First-principles data

| Crystal | Symmetry | Case | Theory | Remark | Result | measured |
|---|---|---|---|---|---|---|
| TlBO2 | P21 | - | r2SCAN+rVV10 | - | lowest zone-center optical phonon frequency 48 cm^-1; highest zone-centre vibrational frequency including the LO shift 1490 cm^-1; smallest principal static dielectric constant 7.06 | - |
| CuBaTeF | P4/nmm | - | r2SCAN | - | computed band gap 1.23 eV | band gap 2.3 eV (298 K, bulk sample) |
| Pt2CsSe3 | R-3m | - | HSE06 | - | computed band gap 1.76 eV | - |
| β-anhydrous magnesium chloride | - | - | r2SCAN+rVV10 | - | net magnetization 0.00 μB per atom | - |
| RbCaLu(CN2)F4 | Pnma | - | HSE06 | - | computed band gap 5.61 eV | - |
| PtPdSe2 | Pmmm | - | r2SCAN | - | net magnetization 0.00 μB per atom | - |
| Ag3NaSe2 | P-3m1 | - | r2SCAN | - | cell volume per atom 27.6 Å³ per atom | - |
| Re2TlNaO8 | R-3 | - | r2SCAN+rVV10 | - | computed min. direct gap 4.43 eV | - |
| Sn3Zr5 | P63/mcm | - | a learned potential, Reuss's bound at 300 K, on a structure that the potential relaxed and DFT didn't | - | bulk modulus in the Reuss approximation at 300 K computed with a machine-learned force field 111.3 GPa | - |
| RuP8 | C2/m | - | HSE06 | - | computed band gap 0.24 eV | - |
| potassium aluminium tetrafluoride | Amm2 | - | r2SCAN | - | crystallographic density Dx 2.84 g/cm^3; energy relative to competing phases 14 meV/atom; E_coh per atom 4.97 eV/atom | - |
| germanium(II) bromide | R-3m | - | r2SCAN+D4 | - | E_form -0.55 eV/atom | - |
| Cu2ZrIn | Fm-3m | - | PBE | - | net magnetization 0.00 μB per atom | - |
| Ra2AcTaO6 | C2/m | - | r2SCAN | - | cell volume per atom 17.4 Å³ per atom | - |
| CoZr2 | I4/mcm | - | r2SCAN | - | E_form -0.17 eV/atom | formation enthalpy -79.19 kJ/mol, or -0.2736 eV/atom (298 K, direct synthesis calorimetry) |
| Ru4AcP12 | Im-3 | - | PBEsol, Reuss's bound at 300 K | - | Reuss lower bound on the bulk modulus at T = 300 K from GGA-PBEsol 171.7 GPa | - |
| Bi2Au3Cs3 | R-3m | - | phonons at Γ and the response to a field (r2SCAN+rVV10) | - | effective polar-mode energy Epo 6 meV | - |
| CaPaP2 | R-3m | - | r2SCAN | - | cell volume per atom 23.8 Å³ per atom | - |
| GaAlH6 | R-3 | compare: mixture | BEEF-vdW against the same mixture | - | BEEF-vdW energy relative to the mixture of competing phases 174 meV/atom | - |
| InBi2LiTe4 | R-3m | - | HSE06 | - | computed band gap 0.49 eV | - |
| SnSrP | P4/nmm | - | r2SCAN | - | square root of the Fermi-surface average of v_F² 8.14 10⁵ m/s; difference between the maximum and minimum plasma frequencies (r2SCAN) 3.04 eV | - |
| Li3Sc(BO3)2 | P1 | - | HSE06 | without LO-TO splitting | highest-frequency Γ mode without LO–TO splitting 1285 cm^-1 | - |
| Pb2Cs2Si4O11 | C2 | - | r2SCAN, of the electrons alone, at long wavelengths | - | refr. index 1.685; optical anisotropy Δn 0.061 | - |
| 2H-MoSe2 | P63/mmc | - | rev-vdW-DF2 | - | net magnetization 0.00 μB per atom | - |